Calculated properties

Within PET-OMat-S (machine-learned potential), D022-GaMn<sub>3</sub> in I4/mmm, #139 (uniaxial strain ∥ [001]: -1%) is found to have a volume of 12.4 Å³ per atom.
PbPtAsO<sub>6</sub> in P312, #149 was studied in SG4, where its elastic constant C33 equals 82.20 GPa, its elastic constant C44 equals 50.84 GPa, its Poisson's ratio (Hill average) equals 0.269, its longitudinal speed of sound in a polycrystal equals 4.493 km/s, its transverse speed of sound in a polycrystal equals 2.524 km/s and its elastic Debye temperature equals 358.2 K.
Within HSE06, BiWO<sub>4</sub> in Pnc2, #30 is found to have a formation energy of -1.58 eV per atom.
chalcopyrite AlAgS<sub>2</sub> (uniaxial strain ∥ [001]: +1%) was studied in HSE06, where its computed smallest direct gap equals 3.169 eV. In experiments on unstrained AlAgS2 (chalcopyrite, I-42d), the band gap is 3.13 eV.
Within vdW-DF-cx, SnCdS<sub>2</sub> in P4/mmm, #123 (remark: without LO-TO splitting) is found to have a highest zone-center phonon of 199 cm⁻¹.
Zn<sub>3</sub>Pt in P4/mmm, #123 was studied in PET-OMAD-S (machine-learned potential) (remark: doubtful: it relaxed to a cell whose proportions differ from the given one's by over 8%), where its highest zone-centre vibration of the computed cell equals 194.9 cm⁻¹.
Within SCAN0, InB<sub>2</sub>N<sub>3</sub> in P3m1, #156 is found to have a volume of 8.6 Å³ per atom.
Within SevenNet-0 (machine-learned potential), AlNbO4 in Pnc2 (+0.8% uniaxial strain along [100]) is found to have a volume of 10.5 Å³ per atom.
Al<sub>3</sub>CuRu<sub>2</sub> in Cmmm, #65 was studied in PBEsol, where its bulk modulus equals 188 GPa.
NbSnS2Se2 in P-6m2 (at 2 GPa) was studied in r2SCAN+D3(BJ), where its lowest optical phonon at the zone centre (negative if imaginary) equals 29.58 cm⁻¹.
Ba2Sr2SSe3 in Pmmm was studied in r2SCAN+D3(BJ)-ATM, where its hole mass (harmonic mean over directions) equals 0.528 m_e, its highest zone-centre vibration of the computed cell equals 217.3 cm⁻¹ and its energy of mixing from Ba4SSe3 and Sr4SSe3 in the Pmmm structure equals 27.44 meV/atom.
GeSe<sub>2</sub>O<sub>6</sub> in P2<sub>1</sub>/c, #14 (+1% isotropic strain within the (100) plane) was studied in PBEsol, where its energy relative to the unstrained cell equals 0.586 meV/atom and its mean in-plane stress, positive in tension equals 0.669 GPa.
In<sub>2</sub>Rh in Fm-3m, #225 was studied in WC, where its volume equals 21.1 Å³ per atom.
Within MACE-MPA-0 (machine-learned potential), Ga<sub>2</sub>CuAuO<sub>4</sub> in P-6m2, #187 (cell parameters taken from AgCuGa<sub>2</sub>O<sub>4</sub>) is found to have a lowest optical phonon at the zone centre (negative if imaginary) of 46.33 cm⁻¹.
Within r²SCAN, AgPdIn2Bi2 in F222 is found to have a formation energy of -0.08 eV per atom.
Within revTPSS, Bi<sub>2</sub>OTe<sub>2</sub> in Cmc2<sub>1</sub>, #36 is found to have an electron effective mass of 0.20 electron masses.
Within HSE06, AuNiCaSi<sub>2</sub> in I-4m2, #119 is found to have a lowest optical phonon at the zone centre (negative if imaginary) of 88.15 cm⁻¹.
Within HSE06, Mg2Ni in C2/m is found to have a density of states within about 0.4 eV of the Fermi level of 0.386 states/eV per atom and a highest zone-centre vibration of the computed cell of 303.3 cm⁻¹.
Cd<sub>8</sub>S<sub>5</sub>Te<sub>3</sub> in P3m1, #156 was studied in PBEsol, where its bulk modulus equals 51 GPa.
ScMgNO in P4/mmm, #123 (at a pressure of 10 GPa) was studied in r²SCAN, where its volume equals 10.1 Å³ per atom.
Within r2SCAN+rVV10+SOC, Sb<sub>3</sub>AsS<sub>2</sub>Se<sub>4</sub> in Cm, #8 is found to have a formation energy of -0.24 eV per atom.
MoHf in Fd-3m, #227 was studied in PBEsol, where its density equals 12.96 g/cm³, its mean distance to the nearest neighbour equals 2.837 Å, its lattice constant a equals 6.553 Å and its mean distance from the Mo site to its 8 nearest neighbours equals 2.837 Å.
LuAuGe in P63mc (+1% uniaxial strain along [1-100]) was studied in r²SCAN, where its volume equals 20.0 Å³ per atom. Experiment gives unstrained LuAuGe (P63mc) a volume of 19.68 Å³/atom (diffraction).
YSe<sub>2</sub> in P4/nmm, #129 was studied in PBEsol, where its density of states within about 0.4 eV of the Fermi level equals 0.163 states/eV per atom.